Ru$_{2}$PtNi(110) slab (space group #99), 7.6 Å thick by PBE -> work function 5.08 eV
lautite (CuAsS), (100)-oriented surface, 16.9 Å thick by r2SCAN -> IP 4.39 eV
TiWO5 (space group Pmn21), (100) surface, 5.7 Å film by r2SCAN -> E$_{vac}$ − E$_{CBM}$ 5.22 eV
Ni$_{2}$AlO$_{4}$ (space group #141), cobalt substituting for nickel, site fraction 1/8 by PBE (remark: not the ground state) -> total magnetization of the cell 1.307 Bohr magnetons, highest spin moment of any atom 1.375 Bohr magnetons
Au$_{2}$AgSn (space group #63) by optB88-vdW -> computed electronic band gap 0.00 eV
Sb$_{4}$Se$_{3}$Te$_{3}$ (space group #12) by PBE -> wavenumber of the lowest-lying optical phonon at the Brillouin zone centre (negative if imaginary) 27.23 cm⁻¹
CeCu2Ge2 (space group I4/mmm), (100) surface, 8.2 Å film by PBEsol -> mean nearest-neighbour (NN) spacing 2.527 angstrom, height difference between the highest and lowest nuclei in the film 6.479 angstrom, shortest interatomic distance 2.370 angstrom
monoclinic gallium telluride by PBE+D3(BJ) -> average volume per atom 29.5 Å³ per atom [experiment: volume 29.94 Å³/atom (diffraction)]
Ta$_{3}$AlC$_{2}$ MAX phase by revPBE -> density of states within about 0.4 eV of the Fermi energy 0.202 states/eV per atom
GaAlB$_{2}$N$_{4}$(11$\bar{2}$0) slab (space group #156), 7.2 Å thick by r2SCAN -> computed electronic band gap 2.43 eV
Ga$_{2}$AlAsSb$_{2}$(010) slab (space group #44), 6.4 Å thick by PBEsol (remark: doubtful) -> work function 4.75 eV
lithium iodide (LiI) (space group #186), neutral vacant lithium site, biaxially strained by -1.2% in the (0001) plane, cell of 36 atoms by PBE -> total magnetization of the cell 1 Bohr magnetons, highest spin moment of any atom 0.098 Bohr magnetons
GeBi$_{3}$SbTe$_{7}$ (space group #156), neutral bismuth-on-tellurium antisite (site 2 of 7), cell size N$_{atoms}$ = 36 by LDA (remark: doubtful) -> total magnetization of the cell 0.000 Bohr magnetons, highest spin moment of any atom 0.000 Bohr magnetons
Cd$_{2}$In$_{2}$O$_{5}$ (space group #164), atomically thin sheet, 1 layer thick by vdW-DF-cx -> E$_{vac}$ − E$_{CBM}$ 6.96 eV
WGeSi (space group #107) by PBEsol -> average volume per atom 14.1 Å³ per atom
2H epsilon-gallium selenide, atomically thin sheet, 1 layer thick by optB86b-vdW -> IP 6.01 eV [experiment: GaSe (P-6m2): ionisation energy 5.4 eV (ultraviolet photoemission in ultrahigh vacuum)]